According to GW (G0W0@r2SCAN), the (001) surface plane of rock-salt potassium bromide (Fm-3m, no. 225) (13.1 Å thick) (remark: doubtful) has a theoretical band gap of 7.47 eV. In experiments on bulk KBr (Fm-3m), the band gap is 7.4 eV.